{"formula": "Mo3Mn3Sn2", "sg": "Pm", "xc": "MACE-MPA-0 (machine-learned potential)", "lowest zone-center optical phonon frequency (negative if imaginary) [1/cm]": 76.12}
{"formula": "C1 Nb1 Si1 Sn1", "sg": "R3m", "case": "under an applied pressure of 3 GPa", "xc": "WC", "computed energy band gap [eV]": 0.00}
{"formula": "Pb1 Te3 Zr1", "sg": "P6_3/mmc", "xc": "PBE", "atomic volume [A^3/atom]": 32.6}
{"formula": "Ni2 Pd1 Pt1", "sg": "R3m", "xc": "PET-OMat-S (machine-learned potential)", "elastic stiffness c44 [GPa]": 68.60, "ν_VRH": 0.324, "longitudinal sound velocity v_l (polycrystalline) [km s⁻¹]": 4.831, "polycrystalline transverse sound velocity [km s⁻¹]": 2.463, "Debye temperature derived from elastic moduli [K]": 346.2}
{"formula": "γ-tellurium dioxide", "sg": "P2_12_12_1", "case": "(100) in-plane biaxial strain of -1%", "xc": "PBE", "reciprocal of the direction-averaged inverse hole effective mass [m_0]": 3.175, "strain energy [meV atom⁻¹]": 0.819, "avg. in-plane stress (+ = tension) [GPa]": -0.546}
{"formula": "ordered Si0.5Ge0.5", "sg": "Pmna", "case": "shear strain of +3% between the [100] and [010] directions", "xc": "MACE-MPA-0 (machine-learned potential)", "lowest zone-center optical phonon frequency (negative if imaginary) [1/cm]": 87.19}
{"formula": "TaNbCo4", "sg": "F-43m", "case": "-0.8% uniaxial strain along [001]", "xc": "PBE", "density of states within about 0.2 eV of the Fermi energy [states/eV per atom]": 1.521, "spin polarisation of the electronic states near the Fermi level [%]": -12.15, "largest single-site spin moment (m_max) [μ_B]": 0.259, "strain energy [meV atom⁻¹]": 0.725, "tension-positive uniaxial stress [GPa]": -2.152}
{"formula": "6H-silicon carbide", "case": "initial space group P63mc, form 2", "xc": "r2SCAN", "remark": "doubtful: it includes the strain energy of another functional's geometry", "E − E(P63mc, form 1) [meV atom⁻¹]": -0.10}
{"formula": "BaSrTi2O6", "sg": "Amm2", "case": "-2.4% biaxial strain in the (001) plane", "xc": "rigid-ion Morse (force field)", "remark": "doubtful", "lowest zone-center optical phonon frequency (negative if imaginary) [1/cm]": 118.2}
{"formula": "Ge1 O8 Ti3", "sg": "Pm", "case": "+2% axial strain along [010] at fixed cross-section", "xc": "PBEsol", "average nearest-neighbour interatomic distance [Å]": 1.824, "shortest Ge nearest-neighbour distance [Å]": 1.754, "largest Ge–ligand distance in the first coordination shell [Å]": 1.945}
{"formula": "B11 ZrAg", "sg": "P4/nmm", "case": "(100) biaxial strain, ε_∥ = -1.5%, ε_⊥ = 0", "xc": "PET-OMAD-S (machine-learned potential)", "lowest zone-center optical phonon frequency (negative if imaginary) [1/cm]": 133.8}
{"formula": "cubic perovskite strontium titanate", "case": "+3% [111] uniaxial strain", "xc": "PBE", "computed minimum direct band gap [eV]": 2.029, "experiment": "unstrained SrTiO3 (cubic perovskite, Pm-3m): smallest direct gap = 3.75 eV"}
{"formula": "ordered Sc0.75In0.25N", "sg": "R-3m", "case": "+0.8% [0001] uniaxial strain", "xc": "PET-OMat-S (machine-learned potential)", "strain energy [meV atom⁻¹]": 0.772, "tension-positive uniaxial stress [GPa]": 2.628}
{"formula": "ordered PdGe0.5Si0.5", "sg": "Pmn2_1", "xc": "SevenNet-l3i5 (machine-learned potential)", "G_VRH [GPa]": 29.85, "Young's modulus (Voigt–Reuss–Hill average) [GPa]": 83.46, "ν_VRH": 0.398, "longitudinal sound velocity v_l (polycrystalline) [km s⁻¹]": 4.644, "polycrystalline transverse sound velocity [km s⁻¹]": 1.912, "Debye temperature derived from elastic moduli [K]": 255.9}
{"formula": "K1 Li1 S1", "sg": "P6_3/mmc", "xc": "r²SCANh", "computed minimum direct band gap [eV]": 4.098}
{"formula": "ordered Zr0.25Ti0.75O2", "sg": "Cm", "case": "under an applied pressure of 10 GPa", "xc": "PBE", "largest O–ligand distance in the first coordination shell [Å]": 2.143, "ΔV/V_0 [%]": -5.296}
{"formula": "calcium magnesium silicide", "sg": "Pnma", "case": "(001) biaxial strain, ε_∥ = -2.25%, ε_⊥ = 0", "xc": "WC", "computed energy band gap [eV]": 0.00, "experiment": "unstrained CaMgSi (Pnma): band gap = 0.26 eV (photoemission)"}
{"formula": "Mo2 Re1 S8 Ta1", "sg": "P2/m", "xc": "r²SCAN+D3(BJ)", "formation enthalpy [eV/atom]": -0.77}
{"formula": "Hf3ZrO8", "sg": "P-4m2", "case": "-1% biaxial strain in the (100) plane", "xc": "LDA", "computed minimum direct band gap [eV]": 4.159}
{"formula": "C1 O1 Pb1 Sn1", "sg": "P3m1", "xc": "rev-vdW-DF2", "remark": "without LO-TO splitting", "highest phonon wavenumber at q = 0 (without LO–TO splitting) [1/cm]": 562}
{"formula": "Se5 Sn1 W1", "sg": "I4mm", "xc": "PET-OMat-S (machine-learned potential)", "remark": "without LO-TO splitting", "highest phonon wavenumber at q = 0 (without LO–TO splitting) [1/cm]": 313}
{"formula": "ordered In0.5Ga1.5O3", "sg": "Cm", "xc": "HSE06@PBE", "computed energy band gap [eV]": 3.21, "experiment": "In0.5Ga1.5O3 (alloy): band gap = 4.55 eV (film)"}
{"formula": "indium monoselenide", "case": "sheet, uniaxial strain ε_xx = +1%, x ∥ shortest lattice vector", "xc": "PBE", "reciprocal of the direction-averaged inverse hole effective mass [m_0]": 0.675, "strain energy [meV atom⁻¹]": 0.499, "in-plane uniaxial stress (+ tensile, − compressive) [N/m]": 0.272}
{"formula": "Cd1 Mg1 O3 Zn1", "sg": "Cm", "case": "(001) in-plane biaxial strain of +1%", "xc": "LDA", "remark": "doubtful", "reciprocal of the direction-averaged inverse hole effective mass [m_0]": 0.535}